Computed values

Within Stillinger-Weber (force field), the (100) surface of HgZn2Se3 in Imm2 (8.2 Å film) is found to have a surface energy of 0.8 J/m^2.
monoclinic Cd₂V₂O₇ in C2/m was studied in CHGNet 0.3.0 (machine-learned potential), where its volume per atom equals 15 Å^3/atom. When Cd2V2O7 (P-1) is measured, the volume is 12.79 Å³/atom (296 K, diffraction).